Calculated properties

SOGGA run on Mg2Zn2S3Se (#156), ε_[11-20] = +1%, uniaxial finished: calculated E_g (direct) = 1.744 eV
PBEsol run on zircon-type HfSiO4, +2% equibiaxial strain in (110) finished: volume = 10.9 Å3/atom [experiment: unstrained HfSiO4 (I41/amd): volume = 10.73 Å³/atom (diffraction)]
mBEEF run on Hf3N4 (C2/m) finished: volume = 12.9 Å3/atom [experiment: Hf3N4 (I-43d): volume = 10.75 Å³/atom (diffraction)]
SevenNet-l3i5 (machine-learned potential) run on Mg4Pd6SbAs (#12) finished: θ_D^el = 187.5 K
PBEsol run on SrLaZnIn (F-43m) finished: bulk resistivity at room temperature = 75.5 μΩ-cm
r2SCAN run on Na2MgHgF6 (R3), -1% uniaxial strain along [1-100] finished: lowest q = 0 optical phonon frequency ν_opt (minus sign if imaginary) = 104.7 1/cm, ⟨ε_∞⟩ = 2.213, long-wavelength index of refraction (isotropic average) = 1.488
PBEsol run on CdHg4Se4Te (#8) finished: formation energy from the elements = -0.26 eV atom⁻¹
LAK run on Li3Nb3Fe2OsSn3 (#44) finished: calculated bandgap energy = 0.83 eV
TASK run on KAuO2 (#12) finished: average electron effective mass = 1.22 m0
PBEsol+SOC run on TiNbMoPt (#216) finished: DOS within ~0.2 eV of E_F = 0.968 states/eV per atom
r2SCAN run on In2BP3 (#119), biaxially strained by -1.5% in the (001) plane, cell otherwise fixed finished: average nearest-neighbor distance = 2.294 Å, distance from boron to the closest atom in its first coordination shell = 2.123 Å, longest B bond length in the first coordination shell = 2.123 Å
rVV10 run on Hf2SnSe5Te (Cm) finished: bulk modulus B_0 = 30 GPa